Simulation summary

When HfSi₂GeO₈ [Cmm2, orthorhombic] is calculated with DFT (LDA), the computed smallest direct gap is 2.622 eV.
When BiAu₅F₈ [C2/m, monoclinic] is calculated with DFT-PBEsol, the computed smallest direct gap is 0.695 eV.
When TiSi3C4 [Pmm2] (+0.5% biaxial strain in the (001) plane) is calculated with DFT-HSE06, the computed smallest direct gap is 2.330 eV.
We ran HISS on thortveitite-type Lu₂Si₂O₇ and found that its computed smallest direct gap is 7.466 eV. When it is measured, the optical gap is 7.15 eV (10 K, exciton peak in synchrotron VUV luminescence excitation).